crystal  space group  functional  remark  formation enthalpy [eV/atom]  observed
hexagonal CuBa  P63/mmc, No. 194  HSE06  -  -0.08  -
rhombohedral Pb3Mg2S5  R-3m, No. 166  r2SCAN+SOC  -  -0.95  -
TaRhPtCu  F-43m  WC  -  -0.42  -
orthorhombic VTaB4  Immm, No. 71  r2SCAN+SOC  -  -0.71  -
cubic YMg2  Fd-3m, No. 227  LDA  -  -0.08  YMg2 (P63/mmc): formation enthalpy = -42.61 kJ/mol (calorimetry)
orthorhombic PtScMg  Cmcm, No. 63  r²SCAN  -  -0.96  -
Al4SiO8  C2/m  PBEsol  -  -2.99  -
orthorhombic CoIrRuNb  Pmmm, No. 47  HSE06  -  -0.25  -
hexagonal TiZrAs2  P63mc, No. 186  HSE06  -  -1.19  -
tetragonal CdMg3At8  I-42m, No. 121  r2SCAN+D3(BJ)  -  -1.08  -
orthorhombic GaNi2Lu2  Immm, No. 71  PBEsol  -  -0.61  -
tetragonal In3AgP2Se2  P-4m2, No. 115  OFR2  -  -0.38  -
MgTiN2  Pmmn  LDA  -  -1.58  -
tetragonal CuCaTeF  P4/nmm, No. 129  HSE06  -  -2.04  -
rhombohedral Ge3Pb3C2  R3m, No. 160  HSE06  -  0.62  -
NaCl-type gallium monophosphide  -  HSE06  doubtful: it includes the strain energy of another functional's geometry  0.01  GaP (F-43m): formation enthalpy = -103 kJ/mol (from red phosphorus, at 298 K, by solution calorimetry in liquid tin)